At the r²SCAN level, Sn$_{5}$SrBa$_{4}$O$_{15}$ [P4/mmm] shows a bulk modulus of 160 GPa.

At the RPBE level, the (0 0 1) facet of Al$_{4}$CoLu$_{2}$Si$_{2}$ [I4/mmm] shows an adsorption energy of H by RPBE of -0.06 eV.

At the r²SCAN+rVV10 level, Hf$_{3}$MnS$_{8}$ [R$\bar{3}$m] shows a density of 5.36 g/cm³, an energy above competing phases of 58 meV/atom and a cohesive energy of 5.51 eV/atom.

At the r²SCAN+rVV10 level, KHgNO$_{3}$Cl$_{2}$ [P6$_{3}$/mmc] shows a magnetic moment of 0.00 μB per atom.

According to r²SCAN+rVV10, Hg$_{2}$GeSe$_{4}$ [I$\bar{4}$] has a computed band gap of 0.75 eV. As measured, it has a band gap of 1.17 eV (powder, UV-vis diffuse reflectance).

At the r²SCAN level, Zr$_{4}$ScN [C2/c] shows a volume of 20.4 Å³ per atom.

According to r²SCAN, the (0 0 1) facet of Hf$_{4}$MgN$_{5}$ [I4/m] (remark: on (001), O next to Hf, H to Hf and N) has a barrier to splitting adsorbed H2O in r2SCAN of 0.16 eV and a transition-state energy for splitting H2O in r2SCAN of -0.531 eV.

At the r²SCAN level, an isolated Ge impurity in MoHf$_{2}$C$_{3}$ [P$\bar{3}$m1] shows a heat of solution of Ge of 1.93 eV, a heat of solution of Ge at saturation of 2.15 eV and a change of volume by one atom of Ge of 13.8 Å³.

At the r²SCAN (on a learned potential's structures, which DFT didn't relax again where its forces were small, with any size correction from that potential's own relaxations) level, In$_{2}$ZnPbO$_{6}$ [R3] shows a migration barrier for O by vacancies in all three directions of 0.85 eV.

At the the study of adsorption in HSE06 (starting from r²SCAN's structures) level, the (1 1 0) facet of PdNiSi$_{2}$ [Pmc2$_{1}$] shows an adsorption energy of H by HSE06 of -0.692 eV, an adsorption energy of CO by HSE06 of -0.77 eV and an adsorption energy of H less that of CO by HSE06 of 0.07 eV.

At the r²SCAN level, the (101) surface of Er2Rh3Ga5 [Ibam] shows an adsorption energy of H by r2SCAN of -0.53 eV, an adsorption energy of S by r2SCAN of -1.932 eV and an adsorption energy of H less that of S by r2SCAN of 1.40 eV.

According to RPBE, the (0 0 1) facet of CePbN [P4/nmm] has an adsorption energy of O by RPBE of 1.031 eV.

At the HSE06 level, InHgPSe [R3m] shows a computed band gap of 0.64 eV.

According to r²SCAN, the (2 0 1) facet of CuGdSb$_{2}$ [P4/nmm] has a surface energy of 0.84 J/m².

According to r²SCAN, the (001) surface of ZrPdSi [Pnma] has a surface energy of 2.11 J/m².

According to r²SCANh, Zn$_{8}$Mg$_{8}$Si$_{16}$SbAs$_{31}$ [P1] has a magnetic moment of 0.00 μB per atom.

At the r²SCAN level, the (1 0 0) facet of Pd$_{6}$Si [Cmcm] shows a surface energy of 1.54 J/m².

At the r²SCAN level, the (1 1 0) facet of BiLaSrBaO$_{6}$ [P$\bar{1}$] shows a surface energy of 0.93 J/m².

At the r²SCAN+D4 level, YCl$_{2}$ [R3m] (remark: the magnetic order is undecided) shows a magnetic moment of 0.33 μB per atom.

According to r²SCAN+rVV10, Al$_{2}$S$_{3}$ [Cc] has a density of 2.34 g/cm³, an energy above competing phases of 24 meV/atom and a cohesive energy of 4.58 eV/atom. Measurements on Al2S3 (P61) find a cohesive energy of 4.59 eV per atom (heats of formation). Measurements on Al2S3 (wurtzite, P63mc) find a density of 2.55 g/cm³.

According to HSE06, ullmannite-type IrBiS has a formation energy of -0.41 eV per atom.

According to r²SCAN, the (10$\bar{1}$7) facet of Mg$_{2}$LiIO$_{6}$ [R3] (remark: may be polar) has a surface energy of 1.05 J/m².

At the r²SCAN level, IrDySi [Pnma] shows an elongation of the equilibrium shape of 1.19, a flatness of the equilibrium shape of 1.069, a share of the equilibrium shape on its main form of face of 33 %, a mean surface energy of the equilibrium shape of 1.51 J/m², a formation energy of a 5 nm particle of -0.948 eV per atom and a sphericity of the equilibrium shape of 0.93.

According to r²SCAN+U, Cr$_{7}$InBa$_{8}$F$_{40}$ [P1] has a density of 4.91 g/cm³ and an energy above competing phases of 7 meV/atom.